Simulation summary

crystal  space group  system  experimental value  method  remark  result
B3 AlP  -  biaxial ε_∥ = -3%, (111) plane  unstrained AlP (zincblende, F-43m): static permittivity = 9.8 (298 K)  r2SCAN  -  total (electronic + ionic) dielectric constant 9.3
ordered Mg0.5Zn0.5O  R3m, #160  +3.6% biaxial strain in (10-10), no Poisson relaxation  Mg0.5Zn0.5O (alloy, P63mc): band gap = 4.5 eV (film)  evGW0@r2SCAN  -  calculated smallest valence-to-conduction band gap at the same k-point 3.631 eV
ReAlGe  P4/nmm, #129  -  -  PET-OMAD-S (machine-learned potential)  -  heat of formation -0.23 eV per atom
NbNi2  Immm, #71  -  -  HSE06  -  calculated E_gap 0.00 eV
Na2CsNbO4  I-42m  -  -  r2SCAN+D3(BJ)  -  average volume per atom 17.6 A^3/atom
B3P2Sb  P3m1, #156  -  -  PBEsol  -  average volume per atom 13.6 A^3/atom
Sb4SeTe5  C2/m  -  -  HSE06  -  heat of formation -0.08 eV per atom
MnPd2In  Fm-3m, #225  biaxial ε_∥ = -1.5%, (001) plane  -  r2SCAN  -  crystallographic density D_x 9.834 g cm⁻³; average nearest-neighbor distance 2.759 Å; min. Pd–1NN distance 2.759 Å; longest Pd bond length in the first coordination shell 2.759 Å; ε_zz (z normal to the (001) plane) 2.756 %
half-Heusler NbIrGe  -  -  -  GW (G0W0@HSE06)  -  calculated E_gap 1.04 eV
BaLaNi2P2  P-3m1, #164  -  -  HSE06  -  calculated E_gap 0.00 eV
ScGeSe3  Cmc21, #36  biaxial ε_∥ = -0.5%, (010) plane  -  r2SCAN+rVV10  -  density of states within about 0.2 eV of the Fermi energy 0.230 states/eV per atom; energy difference ΔE with respect to the unstrained lattice 0.471 meV atom⁻¹; ⟨σ_∥⟩ (tension positive) -0.604 GPa
WGeSi  Cmmm, #65  -  -  r2SCAN+SOC  -  density of states within about 0.2 eV of the Fermi energy 0.125 states/eV per atom
Al2B3N4P  Imm2, #44  -  -  PBEsol  doubtful  harmonic mean of the directional hole effective masses 0.386 m₀
MgSiO3 post-perovskite  -  -  MgSiO3 (enstatite, Pbca): thermal conductivity = 4.47 W/(m K) (293 K)  PBEsol  -  lowest ω_opt(Γ) (< 0 if imaginary) 208.8 cm^-1; average lattice thermal conductivity at 300 K 16.58 W/m·K; isotropic average of the lattice thermal conductivity tensor at 300 K in the absence of isotopic disorder 16.87 W/m·K
Cu2Au2SnPbO4  C2, #5  -  -  PBEsol  doubtful  harmonic mean of the directional hole effective masses 0.688 m₀
Ba3MgO4  Pmmm  -  -  revPBE0  -  calculated E_gap 3.83 eV
Ca2Os2Ge2C  C2/m, #12  -  -  r2SCAN  -  lattice parameter along the a axis 11.08 Å; cell parameter along the b axis 4.137 Å; c-axis lattice parameter 7.145 Å; crystallographic density D_x 8.068 g cm⁻³; average nearest-neighbor distance 2.276 Å; angle β between the conventional lattice vectors a and c 129.1 deg
Ca4As2ClI  R-3m  -  -  LDA  without LO-TO splitting  highest-frequency Γ mode without LO–TO splitting 249 cm^-1
cubic GaN  -  +3% biaxial strain in (110), no Poisson relaxation  unstrained GaN (zincblende, F-43m): band gap = 3.3 eV (0 K)  optB88-vdW  -  calculated smallest valence-to-conduction band gap at the same k-point 1.091 eV
Sr2Fe2OS2F2  I4/mmm, #139  -  -  r2SCAN  -  heat of formation -2.38 eV per atom
LiHfPtAl  F-43m, #216  -  -  MACE-MPA-0 (machine-learned potential)  -  lowest ω_opt(Γ) (< 0 if imaginary) 143.9 cm^-1
IrCu2  P-3m1  -  -  r2SCAN  -  electrical resistivity at 300 K 9.8 μΩ-cm
Ba2Au  P-3m1  +1.5% shear strain between [11-20] and [0001]  -  vdW-DF2  without LO-TO splitting  highest-frequency Γ mode without LO–TO splitting 79 cm^-1
MoPAs  Cmc21, #36  -2.25% biaxial strain in (001), no Poisson relaxation  -  MACE-MPA-0 (machine-learned potential)  -  lowest ω_opt(Γ) (< 0 if imaginary) 138.5 cm^-1